At the r²SCAN level, the (210) surface of ZrCoAs (Pnma) shows a surface energy γ of 1.51 J m⁻².

According to r²SCAN, tetragonal IrCs₃F₇ (No. 127) has an E_f of -2.52 eV atom⁻¹.

According to r2SCAN+rVV10, tetragonal ordered CdTe₀.₇₅Se₀.₂₅ (No. 121) has a D_calc of 5.74 g/cm3, an E_compound − E_competing phases of 7 meV per atom and a cohesive energy of 2.50 eV atom⁻¹.

At the HSE level, hexagonal MgRbF₃ shows a calculated min. direct gap of 9.30 eV.

At the r²SCAN level, cubic AlCsO₂ (No. 227) shows a D_calc of 4.75 g/cm3, an E_compound − E_competing phases of -162 meV per atom and a cohesive energy of 5.26 eV atom⁻¹.

According to r²SCAN, monoclinic CeCa₄N₄ (No. 12) has a cell volume per atom of 17.8 Å³ per atom.

According to r2SCANh, monoclinic Be₇Cd₁₆MgO₂₄ (No. 6) has a magnetic moment per atom of 0.00 μB per atom.

According to the study of doping limits (r2SCAN, against HSE06's band edges), orthorhombic Zn₂CdO₃ (No. 36) has an E_F − E_V at the p-type doping limit of 0.21 eV and an n-type doping limit below the conduction band minimum of -1.657 eV.

At the HSE level, hexagonal Ta₂SrBa₃O₉ (No. 194) shows a calculated min. direct gap of 5.55 eV, a calculated E_g (with SOC) of 5.51 eV, a D_calc of 6.69 g/cm3 and an E_compound − E_competing phases of 18 meV per atom.

At the GGA-PBEsol level, orthorhombic Sc₃Te(131) surface (No. 63) shows an E_vac − E_F of 3.35 eV.

According to HSE, monoclinic TiTbO₃Br (No. 12) (remark: 4f levels left out) has a calculated energy band gap of 4.40 eV.

At the LDA level, scandium dissolved at low concentration in bcc Mo shows a heat of solution of scandium on the molybdenum sublattice of -0.37 eV, a solution energy of Sc on the Mo site at saturation of -0.24 eV and a relaxation volume of Sc on the Mo site of 2.2 Å3.

At the r²SCAN level, LaY (R3m) shows a bulk elastic modulus of 30 GPa.

According to r2SCAN+U, BaDy2NiO5 (Immm) has a cell volume per atom of 13.6 Å³ per atom. Experiment gives BaDy2NiO5 (Immm) a volume of 13.75 Å³/atom (diffraction).

According to NEVPT2, orthorhombic CdLuCsTe₃ (No. 63) has a ligand-field excitation energy to the ⁴T_1(F) state of cobalt(II) of 0.615 eV and an energy of the ⁴T_1(⁴P) absorption band of Co²⁺ of 2.20 eV.

At the r²SCAN level, tetragonal AgTi₂ (No. 139) shows a cell volume per atom of 17.1 Å³ per atom.

At the HSEsol level, tetragonal Ga₈HgMg₁₅Ag₈Te₃₂ (No. 82) shows a calculated E_g (with SOC) of 1.78 eV, a D_calc of 5.01 g/cm3 and an E_compound − E_competing phases of 12 meV per atom.

According to the study of adsorption in HSE06 (starting from r2SCAN's structures), rhombohedral Cd₄RbAs₃(101̄4) surface (No. 166) has a CO adsorption energy (HSE06) of -0.06 eV.

According to GGA-PBEsol, the (100) surface of A15 V3As (Pm-3n) has an E_vac − E_F of 3.95 eV.

According to r²SCAN, Ti8CN7 (Fm-3m) has a rigidity modulus of 202 GPa and an elastic modulus of 494 GPa.

At the r²SCAN level, tetragonal Al₂CuAgTe₄ (No. 82) shows a bulk elastic modulus of 52 GPa.

According to HSE06+D3, orthorhombic InO₂H (No. 31) has a cell volume per atom of 9.8 Å³ per atom. When it is measured, the volume is 9.80 Å³/atom (diffraction).

At the r²SCAN level, the (02-21) surface of Sr17MgCu18P18 (P-3m1) shows a surface energy γ of 0.95 J m⁻².

According to the study of a defect (r2SCAN, against HSE06's band edges), the point defect Znᵢ in monoclinic Hg₂Ge₂AsP₃ (No. 5) has a mid-gap defect formation energy in the most favourable chemical-potential limit of 2.16 eV and a formation energy of the interstitial with the Fermi level at midgap, referenced to the pure element of 1.07 eV.

At the r2SCAN+rVV10 level, rhombohedral MgGe₂Se₄ (No. 160) shows a magnetic moment per atom of 0.00 μB per atom.

At the r²SCAN level, Rb24Pb7GeF48 (P1) shows a magnetic moment per atom of 0.00 μB per atom.

At the r2SCAN, against HSE06's band edges level, the point defect Mgᵢ in triclinic ordered Ga₁.₅Al₀.₅O₃ (No. 2) shows a depth of the donor charge transition level from the CBM of 0.62 eV and a distance of the deepest charge transition level from the closer band edge of 0.62 eV.

At the r2SCAN+rVV10 level, the (001) surface of Ba2ZrS4 (I4/mmm) shows an ionization potential of 4.78 eV.

At the r²SCAN level, monoclinic Al₇₂PoO₇₁N₂₄ (No. 8) shows a cell volume per atom of 9.2 Å³ per atom.

According to r²SCAN, Ba3V2O8 (R-3m) has a DOS effective mass of electrons m_de of 5.15 m_e, a hole density-of-states effective mass of 5.61 m_e, a minimum energy separation to the next conduction band for states near the CBM of 0.19 eV, a minimum directional electron effective mass of 2.19 m_e, a m*_e along the heaviest axis of 2.92 m_e and a magnitude of the exchange splitting of the conduction band edge of 0.00 eV.

At the r2SCAN+rVV10 level, a neutral Sb vacancy in BiSbS3 (Pnma) (Sb-rich) shows an E_form of 2.64 eV.

At the r²SCAN level, cubic Cd₃IrLa₃ (No. 227) shows a rigidity modulus of 21 GPa and an elastic modulus of 57 GPa.